First-principles data

Compound, Space group, System, experiment, Functional, Remark, Result
ScZr3N4, "Pm-3m, no. 221", iron at an interstitial site, -, r2SCAN meta-GGA, with the framework broken, binding energy of one added Fe atom -6.41 eV
TaNbC2, R-3m, -, -, r2SCAN meta-GGA, -, density 11.06 g/cm³; energy above competing phases 18 meV/atom; cohesive energy 8.07 eV/atom; states at Fermi level 0.33 per eV per atom
Ca7MgZr8(BO3)16, R-3, no spin, -, PBE0, -, volume 11 Å³ per atom
K2GeF6, "P63mc, no. 186", -, -, TASK, -, computed excess of the least direct gap over the band gap in TASK 0.00 eV
Hf3AlC, Cmcm, -, -, r2SCAN meta-GGA, -, elongation of the equilibrium shape 1.06; flatness of the equilibrium shape 1.11; share of the equilibrium shape on its main form of face 34 %; mean surface energy of the equilibrium shape 2.17 J/m²; formation energy of a 5 nm particle -0.381 eV per atom; sphericity of the equilibrium shape 0.93
HgCd3Te4, "I-42m, no. 121", -, -, r2SCAN+rVV10, -, volume 35 Å³ per atom
K2Cu2ZrS4, "C2/m, no. 12", -, -, r2SCAN meta-GGA, -, energy of formation -1.3 eV per atom
Ti4ZnGe7 (112), "I-4m2, no. 119", -, -, DFT-LDA, -, surface energy 1.6 J/m²
RbK2TbV2O8, "P-3m1, no. 164", -, -, r2SCAN meta-GGA, -, shear modulus 30 GPa; Young's modulus 74 GPa
FePt8Ga7Sn8, F-43m, element: Fe, -, "r2SCAN, calibrated", -, isomer shift of ⁵⁷Fe 0.40 mm/s
KAgSe, "Cmcm, no. 63", no spin, -, r2SCAN+rVV10, -, energy of formation -0.8 eV per atom
ScPd, Pm-3m, (211) surface, -, GGA-PBEsol, -, work function 3.4 eV
Heusler Co2ZrAl, -, -, -, r2SCAN meta-GGA, -, energy of the cheapest swap of two unlike atoms 2.13 eV
V2RuGe, Ama2, (113) surface, -, r2SCAN meta-GGA, -, surface energy 2.3 J/m²
hexagonal BaTcO3, -, "neutral oxygen-site vacancy, O-rich", -, r2SCAN meta-GGA, -, defect formation energy 4.2 eV
CaFe5As3, "P21/m, no. 11", -, "volume 14.78 Å³/atom (293 K, diffraction)", r2SCAN meta-GGA, -, volume 15 Å³ per atom
Pt3Si4 (110), "C2/m, no. 12", -, -, r2SCAN meta-GGA, -, work function 4.9 eV
Tl2ZnGeTe4 (110), "I-42m, no. 121", -, -, r2SCAN+rVV10, about 1.0 eV more on a face of like energy, semilocal electron affinity 3.85 eV; semilocal ionisation energy 4.31 eV
InV3O9 (101), "C2/c, no. 15", -, -, RPBE, relaxed again to a volume 9% larger than its try's, adsorption energy of H by RPBE -0.54 eV
Mg4Nb6O19, "I23, no. 197", -, -, r2SCAN+rVV10, -, net moment 0.0 μB per atom
SnGe3 (113), "P-4m2, no. 115", -, -, r2SCAN+rVV10, -, surface energy 1.0 J/m²
TaNiB (111), "Cmcm, no. 63", no spin, -, r2SCAN meta-GGA, -, work function 4.6 eV
AgPb11Sn4Te16, P1, -, -, HSEsol, -, net moment 0.0 μB per atom
As2Te2S, "R-3m, no. 166", -, -, r2SCAN+D4, -, energy of formation 0.0 eV per atom